First-principles data

Compound  Space group  System  Functional  Remark  Formation energy [eV/atom]  expt.
TaNbSe₈  P422  -  LDA  doubtful: it includes the strain energy of another functional's geometry  -0.6  -
SnInSbTe₄  -  sheet  vdW-DF-cx  doubtful: it includes the strain energy of another functional's geometry  -0.2  -
Zr₅C₄O  Immm  -  r²SCAN  -  -1.5  -
SnTeSe  Pmn2₁  -  GGA-PBEsol  -  -0.1  -
TaNbO₅  Immm  -  SCAN  doubtful: it includes the strain energy of another functional's geometry  -3.0  -
CdMg₂ZnS₄  P3m1  -  optPBE-vdW  -  -1.2  -
BaZrO₃  I4/mcm  -  MACE-MPA-0+D3(BJ) (machine-learned potential)  -  -3.5  BaZrO3 (Pm-3m): formation enthalpy = -1780 kJ/mol, or -3.689 eV/atom (298 K, Barin's thermochemical tables)
HgMg₃STe₃  R3m  -  r²SCAN  -  -0.9  -
HfTi2Si3  C2/c  -  HSE06  doubtful: it includes the strain energy of another functional's geometry  -0.8  -
TaAg₂Cu  P4/mmm  -  mBEEF  -  0.2  -
Cs₂Sr₂PAs  P4mm  -  WC  doubtful: it includes the strain energy of another functional's geometry  -0.8  -
HfTa₃C₃Si  R3m  -  HSE06  doubtful: it includes the strain energy of another functional's geometry  -0.7  -
ZrTi₃O₈  Cm  -  r²SCAN  -  -3.4  -
Li₃BiSe₄  Cmmm  -  GGA-PBEsol  -  -0.7  -
HfTa₂CrC₃  R3m  -  MS0  doubtful: it includes the strain energy of another functional's geometry  -0.4  -
V₂TiSe₄Te₂  P6̄m2  -  mBEEF  doubtful: it includes the strain energy of another functional's geometry  -0.6  -
Ta₂HgBr₆  C2/m  -  rev-vdW-DF2  -  -0.9  -
VWO₄  Pmc2₁  -  r2SCAN+rVV10  -  -2.3  -
rhombohedral CuScO₂  -  -  SevenNet-l3i5 (machine-learned potential)  -  -2.4  -
Pd₂Te₃  R3̄m  -  optB88-vdW  -  -0.2  -
MgBe₃Po₄  P4̄3m  -  r²SCAN  -  -0.2  -
CaZnSSe  P63mc  -  MACE-MPA-0 (machine-learned potential)  -  -1.3  -
CaPdIn₆  P4/mmm  -  HSE06  doubtful: it includes the strain energy of another functional's geometry  -0.4  -
CsKNa2Zn4P4  I4mm  -  PET-OMAD-S (machine-learned potential)  -  -0.4  -